Calculations on laurionite (HPbOCl) with GLLB-SC (remark: doubtful) yield a hole conductivity effective mass (directional harmonic mean) of 1.692 m_e.

Calculations on RuCoAl2 in P4/mmm, #123 with MACE-MPA-0 (machine-learned potential) yield a VRH shear modulus G of 116.0 GPa, a Young's modulus E in the Hill approximation of 287.8 GPa, an elastic stiffness coefficient c11 of 321.8 GPa, an elastic stiffness coefficient c12 of 120.0 GPa, an elastic stiffness coefficient c13 of 107.3 GPa and an elastic stiffness coefficient c33 of 348.6 GPa.

With DFT-LDA, we obtain for Co5Rh in Pmm2, #25 a net magnetization of 1.42 μB per atom.

Calculations on CuGaBr4 in P2/m, #10 with PBE+D3(BJ) (remark: doubtful: the gap is so narrow that the bands may be inverted) yield a hole conductivity effective mass (directional harmonic mean) of 1.919 m_e.

With DFT-LDA, we obtain for WVSe4 in P-6m2, #187 (-2.25% axial strain in the [1-100] direction) a DOS near EF (about ±0.2 eV) of 0.394 states/eV per atom, a near-EF spin polarization of -14.74 % and a maximum local spin moment of 0.596 Bohr magnetons.

With RPBE, we obtain for a sheet of WMoSe3Te (+0.75% uniaxial strain in its plane, at right angles to a shortest lattice vector) a calculated VBM–CBM gap of 1.27 eV.

Calculations on CdO in Fm-3m with optB88-vdW yield an E_form of -1.35 eV per atom. In the lab, it shows a formation enthalpy of -61.7 kcal/mol (monteponite, 298 K).

Calculations on ordered Hf0.5Zr0.5N in P-6m2, #187 (+2.25% (10-10) biaxial strain, out-of-plane dimension fixed) with GGA-PBEsol yield a calculated VBM–CBM gap of 0.00 eV.

Calculations on ordered Sc0.5Ga0.5N in P4/mmm, #123 (using the ScInN2 cell parameters) with GGA-PBEsol yield an elastic stiffness coefficient c44 of 126.9 GPa.

Calculations on rhombohedral BFO in R3c, #161 (+2% axial strain along [0001] at fixed cross-section) with PBE+U yield a maximum local spin moment of 4.131 Bohr magnetons. Measurements on unstrained BiFeO3 (rhombohedrally distorted perovskite, R3c) find an ordered moment of 4.11 μB (single crystal, for Fe).

With PET-OMAD-S (machine-learned potential), we obtain for HfMoN in P3m1, #156 a VRH shear modulus G of 92.05 GPa, a Young's modulus E in the Hill approximation of 243.6 GPa, an elastic stiffness coefficient c11 of 393.2 GPa, an elastic stiffness coefficient c12 of 125.5 GPa, an elastic stiffness coefficient c13 of 157.5 GPa and an elastic stiffness coefficient c33 of 398.0 GPa.

With r2SCAN+rVV10, we obtain for PdMnSb in F-43m, #216 (using the NiMnSb cell parameters) a net magnetization of 1.35 μB per atom. Experimentally, unstrained PdMnSb (C1b, F-43m) has a saturation moment per atom of 1.32 μB.

Calculations on In2GaAlSe6 in R3, #146 with GGA-PBE (remark: doubtful) yield a DOS near EF (about ±0.2 eV) of 0.014 states/eV per atom.

Calculations on germanium monoselenide (GeSe) in P6_3/mmc, #194 with SCAN (remark: doubtful: it includes the strain energy of another functional's geometry) yield an energy relative to the Pnma phase of 82.45 meV per atom.

With GGA-PBE, we obtain for MgZnSe2 in P3m1 (+1.6% biaxial strain in the (0001) plane, other dimensions held) a strain energy of 4.217 meV per atom and a mean biaxial stress (tension positive) of 1.745 GPa.

Calculations on CoPdGe2 in Pmn2_1, #31 (+3% axial strain in the [100] direction) with rSCAN yield a DOS near EF (about ±0.2 eV) of 0.270 states/eV per atom, a strain energy of 2.478 meV per atom and a uniaxial normal stress (compression negative) of 2.341 GPa.